| Formula | Space group | Case | Functional | Remark | Highest phonon wavenumber at q = 0 (without LO–TO splitting) [cm^-1] | observed |
|---|---|---|---|---|---|---|
| Sb2Te3 | - | sheet, both in-plane lattice constants changed by +1.5% | DFT-PBE | without LO-TO splitting | 164 | - |
| BiAlS3 | R3c, No. 161 | - | DFT-PBEsol | without LO-TO splitting | 345 | - |
| rock-salt KCl | - | - | DFT (LDA) | without LO-TO splitting | 162 | highest zone-centre phonon = 145.4 cm⁻¹ |
| DyY2O4Cl | P4/mmm | - | SevenNet-0 (machine-learned potential) | without LO-TO splitting | 541 | - |
| In2AlP2As | Cm, No. 8 | uniaxial [010] strain of -1% | DFT-PBEsol | without LO-TO splitting | 415 | - |
| LiPdGa2 | Fm-3m, No. 225 | - | AM05 | without LO-TO splitting | 392 | - |
| Ga3AlP3Sb | P3m1, No. 156 | - | MACE-MPA-0 (machine-learned potential) | without LO-TO splitting | 429 | - |
| Fe5Ni3Pt2 | R-3m | - | EAM (force field) | without LO-TO splitting | 285 | - |